Computed values

formula & space group & case & theory & remark & result & observed \\
\hline
MgY2SiN4 & I-42m & - & RPA@r2SCAN & - & E_form -1.25 eV per atom & - \\
SnGe4O9 & C2 & - & r2SCAN+rVV10 & - & E_form -1.75 eV per atom & - \\
MoPd3 & P63/mmc & - & DFT (LDA) & - & N(E) within ~0.2 eV of E_F 0.871 states/eV per atom & - \\
NaTlS & P3m1 & - & N12-SX & - & calculated bandgap 2.29 eV & - \\
yttrium oxytelluride & I4/mmm & - & DD-RSH-CAM & - & calculated bandgap 1.87 eV & - \\
Fe2Ga2S5 & P-3m1 & +2.4% [11-20] uniaxial strain & PBEsol+DMFT & not the ground state & calculated bandgap 0.28 eV & - \\
TiRhCuAl & F-43m & - & MACE-MPA-0 (machine-learned potential) & - & longitudinal sound velocity v_l (polycrystalline) 5.660 km/s; transverse sound velocity v_t of the polycrystalline aggregate 2.541 km/s; θ_D^el 352.9 K & - \\
Hf3STe4Se & P1 & - & r2SCAN+D3(BJ) & - & mixing energy relative to Hf3SSe5 and Hf3STe5 in the R3 structure 3.830 meV per atom & - \\
Zr2Ti2Ru & R-3m & - & r2SCAN+rVV10 & - & N(E) within ~0.2 eV of E_F 0.669 states/eV per atom & - \\
LaPdGe2Si & I4mm & - & hybrid DFT (HSE06) & - & V/N 19.4 Å^3/atom & - \\
CsMgBeF5 & P1 & - & DD-RSH-CAM & - & calculated bandgap 13.18 eV & - \\
Sr3CaBr8 & I4/mmm & +1.5% [001] uniaxial strain & B1WC & - & calculated bandgap 5.04 eV & - \\
AgAl7 & P4/mmm & - & PET-OMat-S (machine-learned potential) & - & bulk elastic modulus 78 GPa & - \\
KLi2As & R-3m & - & DFT (PBEsol) & - & bulk elastic modulus 21 GPa & - \\
silver zinc phosphate & I-4 & - & hybrid DFT (HSE06) & - & calculated direct band gap 4.337 eV & - \\
Mg2GaBiO6 & R3 & - & SevenNet-l3i5 (machine-learned potential) & - & shear modulus (VRH average) 66.72 GPa; aggregate Young's modulus Y (VRH) 173.3 GPa; C11 245.2 GPa; C12 105.7 GPa; C13 88.86 GPa; C33 233.7 GPa & - \\
ZrNbW2N4 & Pmm2 & - & hybrid DFT (HSE06) & - & calculated bandgap 0.00 eV & - \\
titanite-type CaGe2O5 & C2/c & - & PET-OMat-S (machine-learned potential) & - & V/N 11.9 Å^3/atom & CaGe2O5 (P1): volume = 11.28 Å³/atom (diffraction) \\
CsScSe2 & P-3m1 & - & PET-OMAD-S (machine-learned potential) & - & V/N 28.3 Å^3/atom & - \\
In2TeSe & P4mm & - & MACE-MPA-0 (machine-learned potential) & without LO-TO splitting & ω_max(Γ) 111 cm-1 & - \\
ZrTa & P4/nmm & - & DFT (r2SCAN) & - & phonon resistivity ρ_ph perpendicular to c at room temperature 34.45 μΩ·cm; e-ph resistivity at room temperature (I ∥ c) 65.75 μΩ·cm; λ 1.105; electronic mean free path ℓ at room temperature 1.953 nm & - \\
PdAg & P-6m2 & - & SevenNet-0 (machine-learned potential) & - & V/N 16.6 Å^3/atom & - \\
Ca4Co4BCSi2 & C2/m & - & r2SCAN+rVV10 & - & E_form -0.27 eV per atom & - \\
BiSbSTeSe & Cm & +2% (100) biaxial strain, out-of-plane dimension fixed & HSE06+D3(BJ) & - & calculated bandgap 0.66 eV & - \\